Calculated properties

HfZrCoP [P21/m], -2.25% uniaxial strain along [100], other dimensions held / PET-OMat-S (machine-learned potential) / energy relative to the unstrained cell 6.873 meV/atom / uniaxial stress, positive in tension -6.105 GPa
molybdenum mononitride (MoN) [P63/mmc], (0001) in-plane biaxial strain of +3% / r2SCAN meta-GGA / density of states within about 0.2 eV of the Fermi level 0.411 states/eV per atom
Ti4AlN3 MAX phase, uniaxial [11-20] strain of -1.2% / GFN1-xTB (tight binding) / volume 10.2 Å³ per atom; vs measured: unstrained Ti4AlN3 (P63/mmc): volume = 11.33 Å³/atom (diffraction)
AsNbSe4 [Cmmm] / DFT (PBEsol) / formation energy -0.24 eV per atom
Ga3AlBi4 [R3m] / DFT (PBEsol) / volume 31.8 Å³ per atom
Li6SbBi [R-3m] / DFT (PBEsol) / lowest optical phonon at the zone centre (negative if imaginary) 57.54 cm⁻¹
tristrontium tungstate (Sr3WO6) [R-3] / r2SCAN meta-GGA (remark: doubtful) / hole mass (harmonic mean over directions) 3.558 m_e
ordered Sn0.5Si0.5O2 [C2221], (001) in-plane biaxial strain of +2% / B3LYP / computed band gap 5.08 eV
TiCrC2 [R-3m], +1.6% biaxial (0001) strain at constant perpendicular cell length / DFT (PBE) / computed band gap 0.00 eV
niobium monoarsenide (NbAs) [I41md] / DFT (PBEsol) / volume 17.2 Å³ per atom; vs measured: volume = 17.39 Å³/atom (diffraction)
W2MoS3Se3, 2D form / HSE06@PBE / computed smallest direct gap 2.338 eV
wurtzite GaN [P63mc], -0.5% uniaxial strain along [0001] / HSE06@PBE / computed smallest direct gap 3.245 eV; vs measured: unstrained GaN (wurtzite, P63mc): band gap = 3.4 eV (at Γ)
WPI [P-6m2], at 2 GPa / DFT (PBE) / density of states within about 0.2 eV of the Fermi level 0.489 states/eV per atom
TaMoSe3S [P3m1] / r2SCAN+rVV10 / computed band gap 0.00 eV
Cs2Pb2Br3Cl3 [R-3m] / DFT (PBEsol) / volume 37.8 Å³ per atom
Ta2V3CN4 [Amm2] / r2SCAN meta-GGA (remark: doubtful: it includes the strain energy of another functional's geometry) / formation energy -1.05 eV per atom